Computed values

L12 Ni3Co (space group Pm-3m)
functional: PET-OMat-S (machine-learned potential)
total-energy difference E − E_R-3m: 13.64 meV per atom

rocksalt lithium chloride
functional: LDA
atomic volume: 15.5 Å^3/atom
experiment: volume = 17.00 Å³/atom (diffraction)

NbSi7C8 (space group P3m1)
functional: SevenNet-0 (machine-learned potential)
remark: without LO-TO splitting
ω_max(Γ): 842 cm-1

GeHf2N4 (space group P21/m)
functional: RPBE
me*: 0.42 m0